{"compound": "ordered Ga0.5Al0.5P", "space_group": "Pmc21", "method": "revPBE+D3", "volume [Å^3/atom]": 20.7}
{"compound": "In5GaN6", "space_group": "P3m1", "system": "+3% biaxial strain in the (0001) plane", "method": "PBEsol", "volume [Å^3/atom]": 15.4}
{"compound": "ordered W0.5Mo0.5SeTe", "space_group": "Imm2", "system": "under uniaxial strain of +1% in the [001] direction", "method": "PBE+D3(BJ)", "volume [Å^3/atom]": 22.2}
{"compound": "ordered Ti0.5Hf0.5Si", "space_group": "Pmmm", "method": "PW91", "volume [Å^3/atom]": 16.2}
{"compound": "gold bismuth oxide (AuBiO2)", "space_group": "P4mm", "method": "PBE+D4", "volume [Å^3/atom]": 15.6}
{"compound": "ordered Zr0.25Ti0.75O2", "space_group": "P-4m2", "system": "at p = 8 GPa", "method": "SevenNet-0 (machine-learned potential)", "volume [Å^3/atom]": 12.0}
{"compound": "MgZn4Se2Te3", "space_group": "I-4m2", "method": "PET-MAD-S 1.6 (machine-learned potential)", "volume [Å^3/atom]": 26.9}
{"compound": "ZrTi4N5", "space_group": "Immm", "method": "GFN1-xTB (tight binding)", "volume [Å^3/atom]": 9.4}
{"compound": "WTaSe3Te", "space_group": "P3m1", "system": "under uniaxial strain of -1.6% in the [11-20] direction", "method": "PBE+D3(BJ)", "volume [Å^3/atom]": 21.4}
{"compound": "ruthenium cobalt nickel silicide (RuCoNi2Si8)", "space_group": "R3m", "method": "r2SCAN", "volume [Å^3/atom]": 13.3}
{"compound": "epsilon-tantalum nitride", "space_group": "P-62m", "method": "PBEsol", "volume [Å^3/atom]": 11.2, "measured": "volume = 11.34 Å³/atom (diffraction)"}
{"compound": "rock-salt vanadium carbide", "method": "LDA", "volume [Å^3/atom]": 8.6, "measured": "volume = 9.14 Å³/atom (diffraction)"}
{"compound": "VNbCSi", "space_group": "R3m", "system": "ε_biax = -0.5% in the (0001) plane", "method": "PBE", "volume [Å^3/atom]": 12.9}
{"compound": "Cs3LuI3Br3", "space_group": "R3m", "system": "at p = 1 GPa", "method": "PBEsol", "volume [Å^3/atom]": 45.2}
{"compound": "barium strontium niobium oxide (Ba3SrNb2O9)", "space_group": "P63/mmc", "method": "PBEsol", "volume [Å^3/atom]": 16.4, "measured": "volume = 16.33 Å³/atom (diffraction)"}
{"compound": "ZrTa3Si4", "space_group": "Pm", "method": "PET-OMAD-S (machine-learned potential)", "volume [Å^3/atom]": 15.5}
{"compound": "Cs2LiGaH4F2", "space_group": "C2/m", "system": "under uniaxial strain of +2% in the [001] direction", "method": "PET-MAD-S 1.6 (machine-learned potential)", "volume [Å^3/atom]": 17.0}
{"compound": "magnesium silver germanide (Mg2AgGe)", "space_group": "F-43m", "method": "r2SCAN", "volume [Å^3/atom]": 18.9}
{"compound": "rock-salt TiC", "space_group": "Fm-3m", "system": "+2% biaxial strain in the (111) plane", "method": "PBEsol", "volume [Å^3/atom]": 10.2, "measured": "unstrained TiC (Fm-3m): volume = 10.13 Å³/atom (diffraction)"}
{"compound": "strontium titanate", "space_group": "P63/mmc", "system": "ε_biax = +2.4% in the (0001) plane", "method": "rigid-ion Morse (force field)", "volume [Å^3/atom]": 13.0, "measured": "unstrained SrTiO3 (Pm-3m): volume = 11.85 Å³/atom (diffraction)"}
{"compound": "Ga2PN", "space_group": "Ima2", "system": "Ima2-ordered", "method": "PBEsol", "volume [Å^3/atom]": 15.5}
{"compound": "Ge2ZrNbO6", "space_group": "Amm2", "method": "PBE", "volume [Å^3/atom]": 14.1}
{"compound": "ordered ZnSe0.5Te0.25S0.25", "space_group": "Pmm2", "method": "SevenNet-0 (machine-learned potential)", "volume [Å^3/atom]": 24.1}
{"compound": "ordered Si0.5Ge0.5", "space_group": "Cm", "system": "ε_biax = +1.6% in the (010) plane", "method": "GFN1-xTB (tight binding)", "volume [Å^3/atom]": 23.6}